Calculated properties

compound	space group	system	method	remark	theoretical bandgap [eV]	measured
Mo2Te3S	Cm	two-dimensional structure, number of layers: 1	HSE06@PBE	-	1.6	-
MgHfN2 (110)	I-42d	film 8.6 angstroms in thickness	r2SCAN	-	1.6	-
Ga2AlN3	Cm	-	PBE	-	2.4	Ga2AlN3 (alloy, P63mc): band gap 4.09 eV (film, photoluminescence peak)
MgCdTe2 (11-20)	P3m1	film 9.1 angstroms in thickness	HSE06@PBE	-	2.8	-
matlockite-type SrFBr	P4/nmm	-	r2SCAN	-	5.8	-
potassium pentafluoroaluminate	P4/mmm	-	HSE06@PBE	-	8.7	-
InGaAlAsSb2	C222	-	PBEsol	-	0.0	-
CoNi4 (001)	C2/m	film 5.2 angstroms in thickness	WC	-	0.0	-
Sb4Se3Te3	C2/m	-	HSE06	doubtful: the step to a band edge, which was taken from another method's bands, may not hold here	0.0	Sb2Se1.5Te1.5 (alloy): optical gap 0.09 eV (optical properties)
Al4AsSb3 (11-20)	R3m	film 6.4 angstroms in thickness	PBEsol	-	0.0	-
WMoSe4	C2/m	-	PBE0@PBE	-	1.9	Mo0.5W0.5Se2 (monolayer, P63/mmc): optical gap 1.65 eV (monolayer, 12 K, photoluminescence)
SnSiGe2 (100)	C2/m	film thickness: 20.5 Å, termination: H	HSE06	-	0.7	-
rutile hafnia (001)	-	film 6.4 angstroms in thickness	PBEsol	doubtful	4.2	bulk HfO2 (phase not stated): band gap 5.9 eV
gupeiite (triiron silicide)	-	-	BLYP	-	0.0	band gap 0 eV (metallic, no gap)
vacancy-ordered double perovskite cesium hexachloroplumbate(IV)	Fm-3m	(110) slab, film 7.7 angstroms in thickness	PBE+D3(BJ)	-	1.8	-
Ir2Pd (100)	I4/mmm	film 4.1 angstroms in thickness	PBE	-	0.0	-